Within r²SCAN+rVV10, neodymium ditelluride (P4/nmm) is found to have a formation enthalpy of -1.49 eV/atom.

manganese(II,III) oxide (I4₁/amd) was studied in r²SCAN+U, where its atomic volume equals 11.3 Å³ per atom. Measurements on it find a volume of 11.21 Å³/atom (diffraction).

Within AFQMC on cohesion (against r²SCAN), RuSi₄P₄ (P1) is found to have a ΔE_coh (AFQMC − DFT) of 0.15 eV/atom.

Within r²SCAN, NaMgBO3 (C2/c) is found to have a net magnetization of 0.00 μ_B/atom.

Within r²SCAN+U, ZnFeO(PO₄) (Cc) is found to have a formation enthalpy of -2.07 eV/atom.

ordered MgSe₀.₈S₀.₂ (Immm) was studied in the RPA on the bulk modulus (on r²SCAN's orbitals), where its B_RPA equals 72.9 GPa.

barium thiosilicate (Pnma) was studied in diffusion Monte Carlo on cohesion (with LDA's fixed nodes), where its cohesive energy E_coh from diffusion quantum Monte Carlo equals 4.801 eV/atom.

Within the RPA on formation and cohesion (on r²SCAN's orbitals), rock-salt barium selenide is found to have an E_f (RPA) of -2.38 eV/atom and a RPA cohesive energy of 4.46 eV/atom. As measured, it has a formation enthalpy of -89 kcal/mol (298.15 K) and a cohesive energy of 191 kcal/mol (298 K).